Simulation summary

crystal; space group; method; a-axis length [Å]; lattice parameter c [Å]; density [g/cc]; mean NN distance [Å]; lab value
chalcopyrite LiGaTe2; I-42d; DFT (PBEsol); 6.319; 11.77; 4.693; 2.649; a = 6.338, c = 11.701 Å (chalcopyrite, 300 K, powder XRD)